Calculated properties

TaNb3N4O4 in P1, no. 1 was studied in r2SCAN, where its ε∞ (isotropic average) equals 9.021 and its mean long-wavelength refractive index equals 3.004.
Within PBEsol, PbZn3SSe3 in Pmm2, no. 25 (cell parameters taken from PbCd3SSe3) (remark: doubtful) is found to have an ε∞ (isotropic average) of 7.762 and a mean long-wavelength refractive index of 2.786.
Be2SnSiAs4 in I-4, no. 82 was studied in PBEsol (remark: doubtful), where its ε∞ (isotropic average) equals 12.36 and its mean long-wavelength refractive index equals 3.515.
Within r2SCAN+D3(BJ), Ca2Sb2O7 in C2/m, no. 12 is found to have an ε∞ (isotropic average) of 3.114 and a mean long-wavelength refractive index of 1.765.
Within PBEsol, Na2CaPbCl6 in R3, no. 146 is found to have an ε∞ (isotropic average) of 3.132, a mean long-wavelength refractive index of 1.770 and a birefringence (ne − no) of -0.005.
Within r2SCAN, Ba3PtO4 in I4/mmm, no. 139 (under biaxial strain of -0.5% in the (001) plane) is found to have an ε∞ (isotropic average) of 5.036, a mean long-wavelength refractive index of 2.244 and a birefringence (ne − no) of -0.207.
Rb2K2SrCa3Sb4 in Fmm2, no. 42 was studied in SG4, where its ε∞ (isotropic average) equals 6.367 and its mean long-wavelength refractive index equals 2.523.
Rb2Li2MgZnSe4 in C222, no. 21 was studied in r2SCAN, where its ε∞ (isotropic average) equals 4.192 and its mean long-wavelength refractive index equals 2.047.
Within EV93, CdHgZn2S4 in I-42m, no. 121 (cell parameters taken from MgHgZn2S4) is found to have an ε∞ (isotropic average) of 5.904 and a mean long-wavelength refractive index of 2.430.
Within LDA, Li2Nb2Se3S in P3m1 (remark: doubtful) is found to have an ε∞ (isotropic average) of 13.03 and a mean long-wavelength refractive index of 3.609.
Within PBEsol, K2YO6Cl in Fm-3m, no. 225 (remark: doubtful) is found to have an ε∞ (isotropic average) of 4.247 and a mean long-wavelength refractive index of 2.061.
α-Ga2O3 in R-3c, no. 167 (under biaxial strain of -3.6% in the (10-10) plane) was studied in HLE16, where its ε∞ (isotropic average) equals 3.596 and its mean long-wavelength refractive index equals 1.896. Measurements on Ga2O3 (R-3c) find a refractive index of 2.01 (film, 269 nm, at 633 nm, spectroscopic ellipsometry). Measurements on unstrained Ga2O3 (α, corundum, R-3c) find an electronic permittivity of 3.69.